First-principles data

| Crystal | Symmetry | System | Theory | Result | experimental value |
|---|---|---|---|---|---|
| Ta₄CoSi | I422, #97 | - | r2SCAN | mass density 14.29 g/cm^3; ΔE vs. competing phases -36 meV/atom; cohesive energy 7.30 eV per atom; total DOS at the Fermi energy 0.77 per eV per atom | - |
| RhIrSb₂Se₂ | P2₁, #4 | - | r2SCAN | volume 20.1 Å³/atom | - |
| ThNiSi | P63/mmc | - | r2SCAN | G 43.7 GPa; E-modulus 118 GPa | - |
| Tl₂InGaTe₄ | P4/nbm, #125 | temperature: 600, carriers: electrons, doping: 19 | AMSET, without screening, in r²SCAN with spin-orbit coupling | electron mobility at 600 K (AMSET) 30 cm²/Vs; thermoelectric power from AMSET for 10¹⁹ electrons/cm³ at 600 K -366 uV/K; AMSET-calculated power factor (PF) at 600 K, maximised over electron concentration 16.0 μW/(cm K²) | - |
| ScMg4Al3B16 | P6/mmm | - | r2SCAN | mass density 3.01 g/cm^3; ΔE vs. competing phases 11 meV/atom; cohesive energy 5.29 eV per atom; total DOS at the Fermi energy 0.13 per eV per atom | - |
| YIn₁₁N₁₂ | P3m1, #156 | - | r²SCAN+rVV10 | total magnetic moment per atom 0.00 Bohr magnetons per atom | - |
| Pb₂NiO₄ | P4₁22, #91 | - | r²SCAN+U | largest local moment 1.70 μ_B; magnetization 0.00 T; energy change from FM to the most stable non-FM ordering -2.1 meV per magnetic atom | - |
| Zr3TiN4 | I4/mmm | - | r2SCAN | G 163 GPa; E-modulus 407 GPa | - |
| AlB2-type vanadium diboride (10-11) surface | - | - | r2SCAN | surface energy σ 2.15 J/m² | - |
| ZnI₃ | C2, #5 | - | r²SCANh | calculated band gap 2.75 eV | - |
| Y₃S₄ | I4/mmm, #139 | - | r2SCAN | mass density 3.96 g/cm^3; ΔE vs. competing phases 38 meV/atom; cohesive energy 5.80 eV per atom; total DOS at the Fermi energy 0.23 per eV per atom | - |
| Sr₄PtAs₂ | I-42d, #122 | temperature: 600, bands: hse06, carriers: electrons, doping: 19 | r²SCAN's bands fitted to HSE06's (with spin-orbit coupling) | Eg used (HSE06+SOC) 1.40 eV | - |
| AgGaGeSe4 | I-4 | (105) surface | r²SCAN+rVV10 | surface energy σ 0.49 J/m² | - |
| SrCa₃Sb₄ | P-62m, #189 | - | r2SCAN | E_form -1.11 eV per atom | - |
| h-BN | P63/mmc | - | r²SCAN+rVV10 | volume 8.8 Å³/atom | volume = 9.04 Å³/atom (diffraction) |
| CsYSnS4 | P-1 | - | HSEsol | total magnetic moment per atom 0.00 Bohr magnetons per atom | - |